First-principles data

BeMgGe2P4 (I-4)
functional: LDA (VWN)
computed VBM–CBM gap: 1.1 eV

InAlPSb (R3m), -3.6% biaxial strain in the (0001) plane
functional: HSE
computed VBM–CBM gap: 0.0 eV

ZrAl2O5 (Cmcm), (001) plane strained biaxially by -1%
functional: sX-LDA
computed VBM–CBM gap: 6.3 eV

Al3Ni2La (P6/mmm)
functional: HSE12s
computed VBM–CBM gap: 0.0 eV

cubic perovskite strontium metasilicate
functional: B3PW91
computed VBM–CBM gap: 4.9 eV

Sn3PbSe4 (Cmmm)
functional: CAM-B3LYP
computed VBM–CBM gap: 2.3 eV

cesium magnesium bromide (P6_3/mmc), cell parameters taken from CsMgCl3
functional: MN12-L
computed VBM–CBM gap: 5.3 eV

Au2CaSiSTe3 (Cm)
functional: evGW@r2SCAN
computed VBM–CBM gap: 1.5 eV

β-indium monoselenide, uniaxial [1-100] strain of +1%
functional: r2SCAN+D3(BJ)-ATM
computed VBM–CBM gap: 0.8 eV
experiment: unstrained InSe (P63/mmc): band gap 1.34 eV (12 K, photoluminescence)

Bi2Ba2O2Te3 (C2/m)
functional: r²SCAN
computed VBM–CBM gap: 1.5 eV

BaSi6N8O (Imm2)
functional: B3LYP
computed VBM–CBM gap: 6.1 eV

SrBiPO6 (P312), on the lattice of BaBiPO6
functional: HSE
computed VBM–CBM gap: 2.9 eV